Computed values

With DD-r2SCANH, we obtain for β-Li3N [P63/mmc] a calculated band-gap energy of 3.1 eV. In experiments on Li3N (hexagonal alpha-Li3N, P6/mmm), the band gap is 2.18 eV (single crystal, optical measurement).